DFT results

| Formula | Space group | Case | Functional | Remark | Result | experiment |
|---|---|---|---|---|---|---|
| Zr₇Mg₄N₁₁ | C2/m | - | r2SCAN+rVV10 | - | shear modulus μ 160 GPa; Young's modulus 388 GPa | - |
| Al₂Ge₂O₇ | P2/m | - | r2SCAN | - | E_compound − E_competing phases 17 meV per atom | - |
| RhAlO₃ | C2/m | - | Boltzmann equation in r2SCAN | - | Wigner coherence term as a fraction of the total lattice thermal conductivity at 300 K (r2SCAN, Boltzmann transport) 0.30 %; lattice thermal conductivity anisotropy ratio κ_max/κ_min at 300 K (BTE, r2SCAN) 2.87; minimum over directions of the lattice thermal conductivity κ_l at 300 K from r2SCAN Boltzmann transport 32.23 W/m·K; mean relative phonon linewidth at 300 K (BTE, r2SCAN) 0.44 %; direction-averaged lattice contribution to the thermal conductivity at 300 K from Boltzmann transport theory at the r2SCAN level 57.11 W/m·K | - |
| MoSnO₄ | Cmmm | - | r2SCAN | - | magnetization M 0.00 μ_B/atom | - |
| InZnCdOF₅ | Pna2₁ | - | r2SCAN+rVV10 | - | bulk elastic modulus 64 GPa | - |
| WNa₃Sb₃Te₂O₁₈ | P3 | - | r2SCAN+rVV10 | - | magnetization M 0.00 μ_B/atom | - |
| BaNb2O6 | R3m | - | r2SCAN | - | bulk elastic modulus 133 GPa | - |
| KBa2CaHf3TaO12 | P1 | - | r2SCAN | - | formation energy per atom -3.45 eV atom⁻¹ | - |
| post-perovskite Al₂O₃ | - | (110) face | r2SCAN | perhaps lowered by a distortion | surface energy per unit area 0.83 J/m2 | Al2O3 (phase not stated): mean surface energy = 0.905 J/m² (polycrystal) |
| MgSb₃ | Im3̄m | - | r2SCAN+rVV10 | - | volume per atom 27.6 Å^3/atom | - |
| BAsO₃ | R3c | - | r2SCAN | without LO-TO splitting | highest Γ-point phonon frequency 1224 cm^-1 | - |
| Nb₂Ni₄O₉ | P3̄c1 | - | r2SCAN+U | - | theoretical bandgap energy 3.05 eV | - |
| Pt2Cu | P-3m1 | (0001) surface | r2SCAN+rVV10 | - | WF 5.73 eV | - |
| Co₂ZnSe₄ | Fd3̄m | (111) face, treated as non-magnetic | r2SCAN+rVV10 | - | surface energy per unit area 1.10 J/m2 | - |
| AlBeAsTe | R3m | temperature: 300, grain: 20 | Boltzmann equation in PET-MAD, on a structure that the potential relaxed and DFT didn't | - | proportion of lattice thermal conductivity due to interband phonon tunnelling at 300 K (Boltzmann transport, machine-learned interatomic potential) 0.21 %; relative contribution of four-phonon processes to the scattering of heat-carrying modes at 300 K, from the Boltzmann transport equation with a machine-learned potential 10.9 %; Λ_50 at 300 K (phonon BTE, MLIP) 183.3 nm; lattice contribution to the a-axis thermal conductivity at 300 K (MLFF + BTE) 58.09 W/m·K; κ_lat along the b axis at 300 K from the phonon Boltzmann equation with a machine-learned potential 58.09 W/m·K; c-axis lattice thermal conductivity at 300 K from the Boltzmann transport equation with a machine-learned potential 46.90 W/m·K | - |
| Ta₂Ti₂O₉ | I4₁/amd | (001) face | r2SCAN | may be polar | surface energy per unit area 1.00 J/m2 | - |
| InKSb₃P | Pnma | temperature: 300, doping: 19 | r2SCAN | - | n-type complexity factor N_v*K* at 300 K and n = 10¹⁹ cm⁻³ 4.7; peak σS² along the most favorable axis relative to σS² along the least favorable axis at equal n-type doping (300 K) 10.3; N_v*K* (p-type, 10¹⁹ cm⁻³, 300 K) 2.3; peak σS² along the most favourable axis relative to σS² along the least favourable axis at equal p-type doping (300 K) 173.9 | - |
| NOF3 | R3m | (0001) surface | r2SCAN+rVV10 | - | surface energy per unit area 0.08 J/m2 | - |
| Zr₇CeO₁₆ | I4̄m2 | temperature: 300 | Boltzmann equation in r2SCAN | - | lattice thermal conductivity (κ_xx + κ_yy + κ_zz)/3 at 300 K in r2SCAN 2.4 W/m·K; minimum over directions of the lattice thermal conductivity κ_l at 300 K from r2SCAN Boltzmann transport 2.33 W/m·K; lattice thermal conductivity anisotropy ratio κ_max/κ_min at 300 K (BTE, r2SCAN) 1.07; mean relative phonon linewidth at 300 K (BTE, r2SCAN) 6.80 %; Wigner coherence term as a fraction of the total lattice thermal conductivity at 300 K (r2SCAN, Boltzmann transport) 45.09 % | - |
| Tl2AgBrCl2 | Cmmm | - | r2SCAN with the gap of HSE06, with independent particles | - | film extinction coefficient at 193 nm 1.37; optical constant n of the film at a wavelength of 193 nm 2.00 | - |
| Al4SbAs3 | P-43m | - | G0W0 from r2SCAN (with r2SCAN's spin-orbit coupling added) | - | theoretical G0W0+SOC direct band gap 1.57 eV; theoretical direct QP gap minus fundamental QP gap (G_0W_0, SOC included) 0.00 eV | - |
| Sr2HfSi2O8 | R-3m | - | r2SCAN, of the electrons alone, at long wavelengths | - | n_max − n_min 0.010; refraction index 1.909 | - |
| MnBiO₃ | Cc | - | r2SCAN+U | - | magnetization M 0.80 μ_B/atom | MnBiO3 (monoclinic distorted perovskite, C2/c): saturation moment per atom = 0.72 μB (ceramic, 5 K, magnetometry) |
| BaSi₇P₁₀ | P1 | - | r2SCAN, averaged at 300 K, over all directions | - | average effective mass of holes 1.35 m₀ | - |